Calculations on NbO6RuSr2 (I4/m, tetragonal) (+1.5% biaxial strain in the (001) plane) with DFT (PBEsol) yield a volume of 12.6 Å³ per atom. Calculations on brookite titania (Pbca, orthorhombic) with DFT (PBEsol) yield a volume of 10.7 Å³ per atom. As measured, it has a volume of 10.72 Å³/atom (diffraction). With DFT (PBE), we obtain for Cd5Te8Zn3 (Cm, monoclinic) a volume of 33.3 Å³ per atom. Calculations on NdNiO3 (Pm-3m, cubic) with DFT (PBEsol) (remark: not the ground state) yield a volume of 10.4 Å³ per atom. Measurements on NdNiO3 (Pnma) find a volume of 11.04 Å³/atom (diffraction). Calculations on CuMgAlAs2 (Pmmm) with DFT-LDA yield a volume of 21.2 Å³ per atom. Calculations on CaCo3Si6 (Cmcm, orthorhombic) with DFT (PBE) yield a volume of 14.6 Å³ per atom. Calculations on GaInTe2 (P-6m2, hexagonal) with PBE+D4 yield a volume of 32.5 Å³ per atom. Calculations on Cu3Au-type Cu3Pd (started as P4/mmm (form 2)) with DFT (PBE) yield a volume of 12.9 Å³ per atom. When it is measured, the volume is 12.56 Å³/atom (diffraction). With r2SCAN+rVV10, we obtain for MoS4W (Pmma, orthorhombic) (at 4 GPa) a volume of 16.9 Å³ per atom. With DFT (PBEsol), we obtain for chalcopyrite beryllium silicon nitride a volume of 8.3 Å³ per atom. When BeSiN2 (Pna21) is measured, the volume is 8.36 Å³/atom (diffraction). Calculations on In2PAs (P-4m2) (+1% biaxial strain in the (110) plane) with DFT (PBE) yield a volume of 28.3 Å³ per atom. Calculations on Al3InP4 (Amm2, orthorhombic) (+2.25% uniaxial strain along [100]) with DFT (PBE) yield a volume of 22.4 Å³ per atom. Calculations on NbO8RuTa2 (Cmmm, orthorhombic) with DFT (PBE) yield a volume of 11.7 Å³ per atom. Calculations on strontium titanium oxide (P4/mbm, tetragonal) (+1.6% biaxial strain in the (110) plane) with DFT (PBEsol) yield a volume of 12.1 Å³ per atom. When unstrained SrTiO3 (Pm-3m) is measured, the volume is 11.91 Å³/atom (diffraction). With DFT-LDA, we obtain for Bi2GaIn (R3m, rhombohedral) (+1.6% biaxial strain in the (0001) plane) a volume of 34.4 Å³ per atom. With GFN1-xTB (tight binding), we obtain for CN2Ti3 (P21/m, monoclinic) (-3% biaxial strain in the (001) plane) a volume of 9.1 Å³ per atom. With MACE-MPA-0 (machine-learned potential), we obtain for CdCu2HfO4 (C2/m, monoclinic) a volume of 14.8 Å³ per atom. Calculations on wurtzite InP (P63mc) with DFT-LDA yield a volume of 24.9 Å³ per atom. Experimentally, InP (F-43m) has a volume of 25.03 Å³/atom (diffraction). With Stillinger-Weber (force field), we obtain for Cd3ZnSe4 (P3m1) a volume of 26.3 Å³ per atom. Calculations on HgSe2Zn (P3m1, trigonal) with PET-MAD-S 1.6 (machine-learned potential) yield a volume of 26.1 Å³ per atom. With DFT (PBEsol), we obtain for cobalt monoboride (Pnma, orthorhombic) a volume of 7.5 Å³ per atom. When it is measured, the volume is 7.86 Å³/atom (diffraction). Calculations on Si2TiZr (Pmm2, orthorhombic) (at 5 GPa) with MACE-MPA-0 (machine-learned potential) yield a volume of 16.0 Å³ per atom. With rev-vdW-DF2, we obtain for Pt2Se3Te (P3m1, trigonal) (-0.8% biaxial strain in the (0001) plane) a volume of 21.8 Å³ per atom. Calculations on A15 trivanadium silicide with MACE-MPA-0 (machine-learned potential) yield a volume of 12.7 Å³ per atom. In experiments on V3Si (Pm-3n), the volume is 13.24 Å³/atom (diffraction). With PET-OMAD-S (machine-learned potential), we obtain for AgCu5Sn2 (Pmm2, orthorhombic) a volume of 14.6 Å³ per atom. Calculations on strontium aluminum niobate (P4/mmm, tetragonal) with DFT (PBEsol) yield a volume of 11.9 Å³ per atom. Calculations on alpha-quartz silicon dioxide with rigid-ion Morse (force field) yield a volume of 12.7 Å³ per atom. Measurements on SiO2 (P3221) find a volume of 13.03 Å³/atom (diffraction). Calculations on In4Al2P5Sb (Pm) (-3% uniaxial strain along [001]) with PET-OMAD-S (machine-learned potential) yield a volume of 24.5 Å³ per atom. With Stillinger-Weber (force field), we obtain for CdSSeZn (P3m1, trigonal) (+2.4% uniaxial strain along [0001]) a volume of 23.9 Å³ per atom. With Stillinger-Weber (force field), we obtain for zinc-blende GaN (F-43m) (+3% biaxial strain in the (110) plane) a volume of 11.9 Å³ per atom. Experiment gives unstrained GaN (P63mc) a volume of 11.52 Å³/atom (diffraction). With SevenNet-l3i5 (machine-learned potential), we obtain for C15 Zn2Zr a volume of 17.0 Å³ per atom. Experimentally, it has a volume of 16.86 Å³/atom (diffraction). With DFT (PBE), we obtain for RuCo2Cu (Cm) (+3% biaxial strain in the (100) plane) a volume of 12.5 Å³ per atom.